Compound, Symmetry, System, expt., Method, Remark, Result
hexagonal diamond Si, P63/mmc, -3% biaxial strain in the (10-10) plane, "unstrained Si (Fd-3m): volume 20.02 Å³/atom (298 K, diffraction)", WC, -, atomic volume 19.2 Å³ per atom
pyrophanite (MnTiO3), R-3, -, "formation enthalpy -1350.7 kJ/mol (pyrophanite, 298 K)", vdW-DF2, doubtful: it includes the strain energy of another functional's geometry, enthalpy of formation -2.90 eV per atom
calcium lead telluride (Ca₄PbTe₅), I4/mmm, at 0.5 GPa, -, PBEsol, -, lowest zone-centre optic mode frequency (negative when imaginary) 26.76 cm^-1
nickel tin oxide (Ni₂SnO₄), Fd3̄m, -, -, r2SCAN, not the ground state, theoretical band gap 0.66 eV
Nb4InSiC2, P-6m2, -, -, PBEsol, -, "elastic modulus C33 295.2 GPa; elastic modulus C44 145.2 GPa; Hill-averaged Poisson ratio 0.272; longitudinal sound velocity v_l (polycrystalline) 6.555 km/s; speed of sound (shear waves, polycrystal) 3.669 km/s; Θ_D (elastic) 497.9 K"
SrCuIn3, I4mm, -, -, HSEsol, -, theoretical band gap 0.00 eV
gallium aluminum antimonide (Ga₅AlSb₆), Pmm2, -, -, r2SCAN, doubtful, static ε_r 15.6
TiBiS2, P-6m2, +5.4% shear strain between [11-20] and [0001], -, PET-OMat-S (machine-learned potential), -, elastic strain energy 2.652 meV per atom; shear stress component 0.714 GPa
cobalt tin germanide (Co₂Sn₂Ge), P3̄m1, -, -, PBEsol, -, enthalpy of formation -0.08 eV per atom
ordered MgTe₀.₇₅S₀.₂₅, Cm, -, -, SCAN+rVV10, -, CBM effective mass 0.28 m_0
Al2BP2As, I-4m2, -2.4% biaxial strain in the (001) plane, -, DSH, -, theoretical band gap 1.52 eV
potassium niobate (KNbO₃), R3̄, -, KNbO3 (P4mm): volume 12.98 Å³/atom (diffraction), r2SCAN, -, atomic volume 15.2 Å³ per atom
ordered Cd₀.₂₅Hg₀.₃₇₅Zn₀.₃₇₅S, P3m1, -, -, r²SCAN+rVV10, -, CBM effective mass 0.12 m_0
Li₂CdSiSe₄, I4̄, -2.4% uniaxial strain along [100], -, r²SCAN50, -, theoretical minimum direct energy gap 5.860 eV
zinc hafnium fluoride (ZnHfF₆), R3̄, -, -, r2SCAN, without LO-TO splitting, highest optical phonon frequency at Γ 651 cm^-1
nickel zinc carbide (Ni₆Zn₂C), Fm3̄m, -, -, r2SCAN, -, enthalpy of formation -0.18 eV per atom